rhombohedral Sn$_3$Ca (No. 166) | r²SCAN | density: 5.18 g/cm³ | energy above competing phases: 67 meV/atom | states at Fermi level: 0.12 per eV per atom; vs observed: Sn3Ca (Pm-3m): density = 5.989 g/cm³ (298 K)
rock-salt NaF | r²SCAN | volume: 12.1 Å³/atom; vs observed: volume = 12.49 Å³/atom (341 K, diffraction)
BO (R-3m) | rev-vdW-DF2 | formation energy: -1.83 eV/atom
cubic Y$_4$Si$_3$ (No. 220) | r2SCAN+rVV10 | net magnetic moment: 0.00 μB/atom
orthorhombic InBiS$_3$ (No. 62) | r2SCAN+rVV10 | density: 6.11 g/cm³ | energy above competing phases: 43 meV/atom | cohesive energy: 3.46 eV/atom
monoclinic Ti$_2$CaO$_5$ (No. 4) | HSE06 | volume: 11.2 Å³/atom
triclinic TaZnO$_3$ (No. 2) | r²SCAN | net magnetic moment: 0.00 μB/atom
Mg3In4Se9 (C2), (10-3) surface | r2SCAN+rVV10 | surface energy: 0.61 J/m2
tetragonal ZnH$_4$As$_2$O$_8$ (No. 122) | r²SCAN | formation energy: -1.23 eV/atom
orthorhombic Mo$_{11}$Ta$_{12}$CuO$_{48}$ (No. 69) | r2SCAN+U (remark: the magnetic order is undecided) | net magnetic moment: 0.00 μB/atom
orthorhombic Pt$_2$Zn$_3$MgO$_8$(021) surface (No. 35) | r²SCAN (remark: may be polar) | surface energy: 1.64 J/m2
monoclinic Al$_2$OsFeTa$_2$(11-1) surface (No. 12) | r²SCAN | surface energy: 2.63 J/m2
La6MoO12 (R-3), (0001) surface | r²SCAN | adsorption energy of whole H2 in r2SCAN: -0.08 eV
trigonal YLi$_3$N$_2$ (No. 164) | r²SCAN | formation energy: -0.90 eV/atom
Ra2ZnTeO6 (Fm-3m) | HSEsol | net magnetic moment: 0.00 μB/atom
monoclinic ThTl$_2$Br$_6$ (No. 15) | r2SCAN+rVV10 | formation energy: -1.55 eV/atom
CuAs (P63/mmc) | r²SCAN | density: 6.21 g/cm³ | energy above competing phases: 208 meV/atom | cohesive energy: 3.18 eV/atom | states at Fermi level: 0.47 per eV per atom
SbAs7S6 (Pm) | r2SCAN+D4 | net magnetic moment: 0.00 μB/atom
orthorhombic CdAcAsSe(101) surface (No. 59) | r2SCAN+rVV10 | surface energy: 0.82 J/m2
hexagonal Sn$_3$Fe$_5$ (No. 193) | r²SCAN | formation energy: 0.29 eV/atom
rhombohedral RuBO$_3$(10-14) surface (No. 167), on: cation | r²SCAN | adsorption energy of H2O on a metal or metalloid ion: -1.52 eV | adsorption energy of NH3 on a metal or metalloid ion: -2.01 eV | adsorption energy of H2O on a metal or metalloid ion less that of NH3: 0.49 eV
orthorhombic Zn$_3$Se$_4$H$_2$ (No. 43) | r2SCAN+rVV10 | formation energy: -0.54 eV/atom
tetragonal Al$_2$Ga$_2$Co (No. 99) | r²SCAN | volume: 16.9 Å³/atom
rhombohedral ThY$_3$N$_4$ (No. 166) | r2SCAN+rVV10 | shear modulus: 112 GPa | Young's modulus: 276 GPa
monoclinic In$_4$Cd$_2$Li$_3$NaS$_{10}$ (No. 4) | r2SCAN+rVV10 | volume: 23.8 Å³/atom
orthorhombic FeTeO$_3$ (No. 62) | r2SCAN+U | formation energy: -1.32 eV/atom
GeB31P32 (P-43m) | r2SCAN+rVV10 | volume: 11.8 Å³/atom
orthorhombic Ta$_2$BC(101) surface (No. 63) | r²SCAN | work function: 3.98 eV
hexagonal Ga$_4$Ti$_7$B$_8$ (No. 187) | r²SCAN | net magnetic moment: 0.00 μB/atom
rhombohedral HfMgTe$_3$ (No. 148) | r2SCAN+rVV10 | shear modulus: 25 GPa | Young's modulus: 64 GPa
cubic Hf$_3$ScC$_4$ (No. 221) | the RPA on the rivals' mixture (on r2SCAN's orbitals) | energy above the rivals' mixture by the RPA: 45 meV per atom
triclinic Os$_2$Ni$_{27}$O$_{30}$ (No. 2) | r2SCAN+U | shear modulus: 90 GPa | Young's modulus: 236 GPa